{"compound": "zircon-type scandium(III) phosphate", "method": "TPSS", "calculated bandgap energy [eV]": 5.1, "experiment": "optical gap = 7.5 eV (powder, exciton peak in VUV luminescence excitation spectrum)"}
{"compound": "w-boron nitride(11-20) slab", "system": "film 7.7 angstroms in thickness", "method": "HSEsol", "calculated bandgap energy [eV]": 5.4, "experiment": "bulk BN (hexagonal, P63/mmc): band gap = 5.97 eV (single crystal)"}
{"compound": "orthorhombic Mo2SSe3", "space_group": "Pmn21", "system": "two-dimensional crystal, 2 layers thick", "method": "r²SCAN+rVV10", "calculated bandgap energy [eV]": 1.1}
{"compound": "GeBiSbTe4", "space_group": "R3m", "system": "sheet, 1 layer", "method": "DFT (PBE)", "calculated bandgap energy [eV]": 0.4, "experiment": "bulk GeBiSbTe4 (trigonal, R-3m): band gap = 0.2 eV"}
{"compound": "TaNbO5", "space_group": "P2/m", "method": "revPBE+U", "calculated bandgap energy [eV]": 2.7}
{"compound": "tetragonal Pd3Ag", "space_group": "I4/mmm", "method": "DFT-LDA", "calculated bandgap energy [eV]": 0.0}
{"compound": "tetragonal Ca4Bi2O(100) slab", "space_group": "I4/mmm", "system": "film 4.7 angstroms in thickness", "method": "r2SCAN meta-GGA", "calculated bandgap energy [eV]": 0.8}
{"compound": "TiO2-II", "space_group": "Pbcn", "system": "(100) surface, 9.1 Å film", "method": "HSEsol", "calculated bandgap energy [eV]": 3.9, "experiment": "TiO2 (Pbcn): band gap = 3.18 eV (powder, nanostructure, valence-loss EELS and UV-VIS diffuse reflectance)"}
{"compound": "orthorhombic CuZnO2", "space_group": "Pmma", "method": "PBEsol+D3(BJ)", "calculated bandgap energy [eV]": 0.0}
{"compound": "rhombohedral TiMoC2(10-10) slab", "space_group": "R-3m", "system": "film 4.4 angstroms in thickness", "method": "PW91", "calculated bandgap energy [eV]": 0.0}
{"compound": "rhombohedral LiGdSe2(11-20) slab", "space_group": "R-3m", "system": "film 8.1 angstroms in thickness", "method": "DFT (PBEsol)", "calculated bandgap energy [eV]": 0.9}
{"compound": "rhombohedral NaLiNb2O6", "space_group": "R3", "method": "DFT (PBEsol)", "calculated bandgap energy [eV]": 4.0}
{"compound": "rock-salt YN", "space_group": "Fm-3m", "system": "(001) surface, 17.2 Å film", "method": "DFT (PBE)", "calculated bandgap energy [eV]": 0.2, "experiment": "bulk YN (Fm-3m): band gap = 1.5 eV"}
{"compound": "ZrGeO4", "space_group": "I41/a", "system": "(001) surface, 8.0 Å film", "method": "HSE06@PBE", "calculated bandgap energy [eV]": 5.5}
{"compound": "tetragonal dysprosium orthovanadate (DyVO4)", "space_group": "I41/amd", "method": "LDA (VWN)", "calculated bandgap energy [eV]": 0.0, "experiment": "band gap = 3.65 eV (powder, diffuse reflectance)"}
{"compound": "wurtzite magnesium monoxide(10-10) slab", "system": "film 5.7 angstroms in thickness", "method": "HSE03", "calculated bandgap energy [eV]": 4.1, "experiment": "bulk MgO (rock-salt, Fm-3m): band gap = 7.8 eV (approximate)"}